1. ZrScInAl (I4/mmm): MS-B86bl ΔH$_f$ -0.43 eV atom⁻¹
2. SnGe$_2$Se$_6$ (C2/c): DFT (PBEsol) frequency of the lowest Γ-point optical mode (negative values denote imaginary frequencies) 33.22 1/cm
3. Ag$_{10}$PtAu (Fmmm), (100) biaxial strain, ε = -1.5%: EAM (force field) frequency of the lowest Γ-point optical mode (negative values denote imaginary frequencies) 48.12 1/cm
4. Cr$_2$MoRh$_6$Pt$_3$ (C2/m): SevenNet-0 (machine-learned potential) G$_{Hill}$ 64.53 GPa, Hill Young's modulus E$_H$ 177.9 GPa, max. Γ phonon freq. (computed cell) 210.2 1/cm, Poisson's ratio (Voigt–Reuss–Hill average) 0.379, v$_L$ (polycrystal) 4.951 km/s, S-wave velocity of the polycrystalline material 2.189 km/s
5. Li3ClI2 (Imm2), -0.75% biaxial strain in the (001) plane: mTASK calculated E$_g$ 7.62 eV
6. chalcopyrite silver gallium sulfide: DD-r2SCANH calculated E$_g$ 2.61 eV [expt.: band gap 2.7 eV (77 K, photoluminescence excitation)]
7. Au2ZnSiO4 (I-4): DFT (PBEsol) volume per atom 13.0 Å³ per atom
8. Pd$_2$Tl$_3$ (P$\bar{3}$m1): r2SCAN meta-GGA volume per atom 22.2 Å³ per atom
9. CaNi2Sn2O7 (I4/mmm): DFT (PBEsol) (remark: not the ground state; without LO-TO splitting) maximum zone-center phonon frequency (no LO-TO splitting) 824 1/cm
10. strontium dialuminate (SrAl$_4$O$_7$) (C2/c), -2% strain applied along the [010] axis: DFT (PBEsol) ε(0) 7.9
11. ZrTiSb$_2$O (C2/m): SevenNet-0 (machine-learned potential) (remark: doubtful: it relaxed to a cell whose proportions differ from the given one's by over 8%) ΔH$_f$ -1.22 eV atom⁻¹
12. ZrOsIrAl (F$\bar{4}$3m): PET-OMAD-S+D3(BJ) (machine-learned potential) v$_L$ (polycrystal) 5.287 km/s, S-wave velocity of the polycrystalline material 2.870 km/s, Debye temperature derived from elastic moduli 386.7 K
13. Ti$_3$Sn (Pm$\bar{3}$m), -0.5% strain applied along the [111] axis: HSE06 hybrid DFT (remark: without LO-TO splitting) maximum zone-center phonon frequency (no LO-TO splitting) 261 1/cm
14. InAl$_3$As$_2$Sb$_2$ (R3m), (0001) biaxial strain, ε = +1.5%: HSE06 hybrid DFT calculated E$_g$ 1.04 eV
15. Mg$_2$Cd$_3$S$_3$Te$_2$ (R3m), +1.6% strain applied along the [11$\bar{2}$0] axis: r2SCAN meta-GGA E$_{strain}$ 1.026 meV per atom, tension-positive uniaxial stress 0.723 GPa
16. Cs3NaSe (Pm-3m): SOGGA (remark: doubtful: the gap is so narrow that the bands may be inverted) directionally averaged hole effective mass (harmonic mean) 1.002 mₑ
17. YCoF6 (R-3), on the lattice of InCoF6: DFT-LDA calculated E$_g$ 0.00 eV
18. LuMoO$_4$Cl (P$\bar{1}$): HSE06+BSE (remark: doubtful) binding energy of the lowest zero-momentum exciton 1.046 eV, refractive index at 589 nm including excitonic effects 2.072
19. pyrite-type cobalt phosphosulfide: LDA+U calculated E$_g$ 1.14 eV [expt.: CoPS (pyrite-type derivative, tetragonal): band gap 0.4 eV (298 K)]
20. CdHg$_2$S$_3$ (Imm2): DFT-LDA volume per atom 24.6 Å³ per atom
21. MgCdZnTeSe$_2$ (Pm): DFT (PBEsol) v$_L$ (polycrystal) 3.801 km/s, S-wave velocity of the polycrystalline material 1.838 km/s, Debye temperature derived from elastic moduli 203.8 K
22. Mg$_2$ZrS$_4$ (C2/m): MACE-MPA-0 (machine-learned potential) Debye temperature derived from elastic moduli 326.5 K
23. Ti$_2$Nb$_3$N$_5$ (P$\bar{6}$m2): r2SCAN meta-GGA (remark: doubtful) volume per atom 10.5 Å³ per atom
24. Cu2CdHfSe2Te2 (Fmm2), +0.5% biaxial strain in the (001) plane: DFT (PBEsol) (remark: doubtful) ε(0) 13.7
25. InGa2AlSb4 (P-42m), +1% biaxial strain in the (001) plane: evGW@r2SCAN calculated E$_g$ 0.76 eV
26. LuPd (P2$_1$/m): r2SCAN meta-GGA calculated E$_g$ 0.00 eV
27. TaRhNi2 (P4/mmm): DFT (PBEsol) ΔH$_f$ -0.46 eV atom⁻¹
28. Co$_2$AlSi (Immm): AM05+SOC DOS within ~0.4 eV of E$_F$ 0.530 states/eV per atom, maximum local spin moment 0.552 Bohr magnetons, maximum absolute m$_{orb}$ over all atomic sites 0.017 Bohr magnetons
29. ScTiAuGa (P4mm): OFR2 ΔH$_f$ -0.54 eV atom⁻¹
30. BaSrCa2Sb2O (I4mm), -3.6% biaxial strain in the (001) plane, other dimensions held: HSE06 hybrid DFT average nearest-neighbor distance 2.767 Å, shortest center-to-vertex distance in the Ca coordination polyhedron 2.337 Å, longest Ca–neighbour distance in the first coordination sphere 2.337 Å
31. RbKMgH$_4$ (I4mm): PBEsol+D4 volume per atom 15.8 Å³ per atom
32. Ge$_3$Si$_5$ (P$\bar{4}$m2): TASK calculated minimum direct band gap 1.116 eV